DFT results

crystal  symmetry  system  functional  remark  result  observed
ScTiMn4  #216  neutral Sc_Ti, 24-atom simulation cell  r2SCAN+rVV10  doubtful  electronic density of states near the Fermi level (within about 0.4 eV) 0.943 states/eV per atom; spin polarisation in the vicinity of the Fermi level 17.34 %; total magnetization of the cell 13.07 μ_B; largest local spin magnetic moment μ_spin 1.323 μ_B  -
CuZn3Ga  #63  (010) facet, film thickness 23.0 Å  r2SCAN  -  avg. NN distance rNN 2.514 Å; geometric slab thickness excluding atomic radii 21.32 Å; min. internuclear distance 2.448 Å  -
Hg2Zn3S5  #44  (100) facet, film thickness 5.9 Å  r2SCAN+rVV10  -  calculated electronic band gap 1.97 eV  -
Zr3RuRh2  #123  Mn_Ru, site fraction 1/4  LDA  doubtful: it includes the strain energy of another functional's geometry  substitution energy 0.84 eV  -
Sn2Si3GeSe12  #1  -  PET-MAD-S 1.6+D3(BJ) (machine-learned potential)  -  formation energy from the elements -0.40 eV atom⁻¹  -
Sc2CoAl3  #194  -  PBEsol  -  incompressibility 111 GPa  -
CsLiFeS2  #67  As_S, site fraction 1/12  r2SCAN  -  substitution energy 2.39 eV  -
Cs2CuAuBr6  #139  (100) facet, film thickness 7.5 Å  r2SCAN  -  valence band maximum below the vacuum level 6.22 eV  -
Sc4InGaN2  #187  neutral N_i, 32-atom simulation cell  r2SCAN  -  electronic density of states near the Fermi level (within about 0.4 eV) 0.423 states/eV per atom  -
PtPd3Ga4  #146  neutral V_Pd, 32-atom supercell, referenced to the pure elements  r2SCAN  -  defect formation energy 1.56 eV  -
Ta2Nb2Ru  I4/mmm  (110) surface, 4.5 Å film  r2SCAN+rVV10  -  work function Φ 4.56 eV  -
La2ScTe2S2  #139  (100) facet, film thickness 9.5 Å  r2SCAN+D3(BJ)-ATM  -  surface energy γ 0.63 J/m²  -
SrZrPd2  #123  -  LDA  doubtful: it includes the strain energy of another functional's geometry  formation energy from the elements -0.63 eV atom⁻¹  -
BaMgF4  #36  -  HSE12  -  calculated electronic band gap 9.76 eV  optical gap = 9.5 eV (absorption onset from transmission and excitation spectra)
CsAgTeS3  #14  Se_S (site 3 of 3), site fraction 1/12  MACE-MPA-0 (machine-learned potential)  -  substitution energy 0.04 eV  -
Hf4S3Se3Te2  #8  Cl_Se (site 2 of 3), site fraction 1/6  LDA  -  electronic density of states near the Fermi level (within about 0.4 eV) 0.274 states/eV per atom  -